DFT results

formula, space group, theory, result, measured
orthorhombic CuCrSnS4, "Imma, no. 74", DFT-r2SCAN, 3d orbital population per Cu atom (occupied states) 9.7; DOS-weighted average of E − E_VBM over occupied Cu 3d states -1.65 eV; 3d orbital population per Cr atom (occupied states) 4.7; DOS-weighted average of E − E_VBM over occupied Cr 3d states -2.43 eV; 5s orbital population per Sn atom (occupied states) 1.2; DOS-weighted average of E − E_VBM over occupied Sn 5s states -8.33 eV, -
tetragonal La2BiNF, "I-4m2, no. 119", DFT-r2SCAN, elastic tensor component C11 108 GPa; elastic tensor component C12 48.8 GPa; elastic tensor component C13 35.2 GPa; elastic tensor component C33 91.8 GPa; elastic tensor component C44 21.4 GPa; elastic tensor component C66 38.8 GPa, -
tetragonal ThCd2Sn, "P4/mmm, no. 123", DFT-r2SCAN, formation enthalpy -0.33 eV per atom, -
Ba3Ga5, P63/mmc, DFT-r2SCAN, mean Bader charge on barium atoms 1.08 e; mean Bader charge on gallium atoms -0.65 e, -
tetragonal CaPd4Ge2, "P4_2/mnm, no. 136", DFT-r2SCAN, modulus of the palladium nuclear quadrupole coupling e²Qq/h 74.2 MHz; max. NQR freq. (Pd) 22.2 MHz; electric field gradient Vzz at Ge 4.02 ×10²¹ V/m²; electric field gradient asymmetry η at the germanium nucleus 0.18; modulus of the germanium nuclear quadrupole coupling e²Qq/h 19.1 MHz; max. NQR freq. (Ge) 3.17 MHz, -
Pd3Au4Bi, I4/mmm, DFT-r2SCAN, imaginary part of the interband dielectric function at 0.5 eV 67; imaginary part of the interband dielectric function at 0.75 eV 64; imaginary part of the interband dielectric function at 1 eV 48; imaginary part of the interband dielectric function at 1.25 eV 41; imaginary part of the interband dielectric function at 1.5 eV 33; imaginary part of the interband dielectric function at 2 eV 20, -
Y3ZnTe2, Immm, r2SCAN+rVV10, imaginary part of the interband dielectric function at 0.5 eV 24; imaginary part of the interband dielectric function at 0.75 eV 22; imaginary part of the interband dielectric function at 1 eV 22; imaginary part of the interband dielectric function at 1.25 eV 17; imaginary part of the interband dielectric function at 1.5 eV 14; imaginary part of the interband dielectric function at 2 eV 8.7, -
Mn2Ni9Pd, P4/mmm, DFT-r2SCAN, Mn magnetic moment 3.57 Bohr magnetons; Pd magnetic moment 0.27 Bohr magnetons, -
monoclinic BaLaMnTe4, "P2_1/m, no. 11", r2SCAN+rVV10 shifted to the HSE06 gap, long-wavelength refractive index 4.48; ion-clamped dielectric constant 20.0; long-wavelength birefringence 3.891; refractive-index anisotropy at 589 nm 2.110; direct optical absorption onset E_onset at 1 μm⁻¹ 0.76 eV; calculated blueshift of the absorption onset from the bandgap 0.01 eV, -
trigonal ordered Cs1.5K0.5OsO4, "P-3m1, no. 164", r2SCAN shifted to the HSE06 gap, ordinary refractive index at 589 nm 1.87; refractive index n in the crystallographic c direction at λ = 589 nm 1.92, -
monoclinic CaAsSe3, "P2_1/c, no. 14", DFT-HSE06, calculated direct band gap 2.47 eV; calculated band gap with SOC 2.27 eV, -
rhombohedral Sr4Ce3NpN8, "R-3m, no. 166", DFT-r2SCAN, Ce magnetic moment 0.07 Bohr magnetons; Np magnetic moment 2.59 Bohr magnetons, -
YAgIn2, P4/mmm, DFT-r2SCAN, mean Bader charge on yttrium atoms 1.54 e; mean Bader charge on silver atoms -0.67 e; mean Bader charge on indium atoms -0.43 e, -
orthorhombic MgIn4Ga, "Pmmm, no. 47", DFT-r2SCAN, average Bader volume of Mg 8.1 Å³; average Bader volume of In 28.8 Å³; average Bader volume of Ga 20.4 Å³, -
orthorhombic CaAu7Ga2Sn2, "Cmmm, no. 65", DFT-r2SCAN, "abs. cross section per particle volume (small sphere in water, 400–700 nm) 12 μm²/μm³; abs. cross section per particle volume (small sphere in water, 700–1350 nm) 2.9 μm²/μm³", -
trigonal BaZn2F6, "P-31m, no. 162", r2SCAN shifted to the HSE06 gap, "direct optical absorption onset E_onset at 1 μm⁻¹ 8.04 eV; calculated blueshift of the absorption onset from the bandgap 0.92 eV; direct optical absorption onset E_onset at 10 μm⁻¹ 8.87 eV; direct-transition absorption coefficient α(589 nm) 0.00 per μm; ideal solar cell efficiency η (thickness L = 0.5 μm, direct absorption) 0.0 %", -
monoclinic Zr4PSe5, "C2/m, no. 12", DFT-r2SCAN, elastic tensor component C44 50.3 GPa; elastic tensor component C55 31.0 GPa; elastic tensor component C66 41.9 GPa; elastic tensor component C15 4.7 GPa; elastic tensor component C25 -10.0 GPa; elastic tensor component C35 -10.5 GPa, -
tetragonal Ta2NbSi2, "P4/mbm, no. 127", DFT-r2SCAN, incompressibility 217 GPa, -
tetragonal BaSr2LaRh, "P4/mmm, no. 123", DFT-r2SCAN, N(EF) 0.82 per eV per atom, -
rhombohedral GdScO3, "R-3, no. 148", r2SCAN shifted to the HSE06 gap, long-wavelength refractive index 1.99; ion-clamped dielectric constant 3.97; refractive index at 589 nm 2.03; long-wavelength birefringence 0.049; refractive-index anisotropy at 589 nm 0.052; Abbe's number 41, "GdScO3 (Pnma): refractive index 2.17 (film, ellipsometry at 400 nm)"
Sr2IrZn6, P-3m1, DFT-r2SCAN, formation enthalpy -0.25 eV per atom, -
orthorhombic La3Ni4P4, "Immm, no. 71", DFT-r2SCAN, incompressibility 120 GPa, -
monoclinic UBr3F, "C2/m, no. 12", r2SCAN+rVV10, dNN(U–F) 2.02 Å; dNN(U–Br) 2.80 Å, -
tetragonal RhPdGa2, "P4/mmm, no. 123", DFT-r2SCAN, "abs. cross section per particle volume (small sphere in water, 400–700 nm) 18 μm²/μm³; abs. cross section per particle volume (small sphere in water, 700–1350 nm) 6.6 μm²/μm³", -
BaPd3Cu2, P6/mmm, DFT-r2SCAN, Ba 5d contribution to N(EF) in states per eV per Ba atom 0.11; Pd 4d contribution to N(EF) in states per eV per Pd atom 0.32; Cu 3d contribution to N(EF) in states per eV per Cu atom 0.081, -
monoclinic LiPbAcS3, "P2_1/m, no. 11", r2SCAN+rVV10, effective mass of holes at 2° to the a-axis 0.62 m0; mh* along b 0.65 m0; hole effective mass at 2° from the normal to the ab plane 1.9 m0, -
triclinic C12H12Dy2N2O16, "P-1, no. 2", r2SCAN+rVV10, electron band mass 8.60 m0, -
orthorhombic CdGa2Cl4, "Pbam, no. 55", r2SCAN+rVV10, 4d orbital population per Cd atom (occupied states) 10; DOS-weighted average of E − E_VBM over occupied Cd 4d states -7.81 eV; 4s orbital population per Ga atom (occupied states) 1.9; DOS-weighted average of E − E_VBM over occupied Ga 4s states -2.81 eV; 4p orbital population per Ga atom (occupied states) 0.9; 3p orbital population per Cl atom (occupied states) 5.5, -
monoclinic K3HfS3, "C2/m, no. 12", r2SCAN+rVV10, effective mass of holes at 3° to the a-axis 0.40 m0; hole effective mass at 3° from the normal to the ab plane 1.2 m0, -
Ba3Pd6In5, Immm, DFT-r2SCAN, Ba 5d contribution to N(EF) in states per eV per Ba atom 0.43; Pd 4d contribution to N(EF) in states per eV per Pd atom 0.21; In 5s contribution to N(EF) in states per eV per In atom 0.083; In 5p contribution to N(EF) in states per eV per In atom 0.59, -
monoclinic ordered Cs1.5K0.5CuAs, "Pm, no. 6", r2SCAN+rVV10, conduction-band effective mass along b 0.32 m0; effective mass of electrons at an angle of 15° to the normal of the (100) plane 0.48 m0; electron mass 15° off the c-axis 0.57 m0, -
rhombohedral Y8AsP3Se4, "R-3m, no. 166", DFT-r2SCAN, width of the hyperbolic region 0.00 eV; average interband contribution to Im(ε) in the 800–2500 nm range 3.8, -